| Crystal | Symmetry | System | Method | Remark | Highest-frequency Γ mode without LO–TO splitting [cm⁻¹] | measured |
|---|---|---|---|---|---|---|
| rubidium nitride (RbN<sub>3</sub>) | I4/mcm | with the lattice vectors of CsN<sub>3</sub> | DFT (PBEsol) | without LO-TO splitting | 2072 | unstrained RbN3 (I4/mcm): highest zone-centre phonon 2008 cm⁻¹ (infrared) |
| Ni-Au-In compound NiAuIn | Imma | +2% [010] uniaxial strain | r2SCAN meta-GGA | without LO-TO splitting | 244 | - |
| NaYSeTe | I2<sub>1</sub>2<sub>1</sub>2<sub>1</sub> | biaxially strained by +1.6% in the (001) plane, cell otherwise fixed | r2SCAN meta-GGA | without LO-TO splitting | 220 | - |
| rock-salt TiN | Fm-3m | -1% biaxial strain in the (111) plane | PET-MAD-S 1.6 (machine-learned potential) | without LO-TO splitting | 547 | - |
| Heusler HfRu2Sn | Fm-3m | - | optPBE-vdW | without LO-TO splitting | 208 | - |
| ordered Sn<sub>0.5</sub>Ge<sub>0.5</sub>As | I-42d | - | PET-OMAD-S (machine-learned potential) | doubtful: it relaxed to a cell whose proportions differ from the given one's by over 8%; without LO-TO splitting | 245 | - |
| Co-Ni-Ag compound Co<sub>2</sub>Ni<sub>3</sub>Ag | P4/mmm | +1.5% isotropic strain within the (001) plane | r2SCAN meta-GGA | without LO-TO splitting | 268 | - |
| Fr<sub>2</sub>AsOCl<sub>4</sub>F | I4mm | -0.8% [001] uniaxial strain | r2SCAN meta-GGA | without LO-TO splitting | 854 | - |
| Ir-Cu-Al compound Ir<sub>2</sub>CuAl<sub>4</sub> | R-3m | - | DFT (PBEsol) | without LO-TO splitting | 365 | - |
| FeSi2 | Fm-3m | - | DFT-LDA | without LO-TO splitting | 333 | - |
| Pb5S4Te | R-3m | - | r2SCAN meta-GGA | without LO-TO splitting | 229 | - |
| rock-salt GaP | - | - | HSE06 hybrid DFT | without LO-TO splitting | 131 | GaP (zinc blende, F-43m): highest zone-centre phonon 367.3 cm⁻¹ (300 K, Raman scattering) |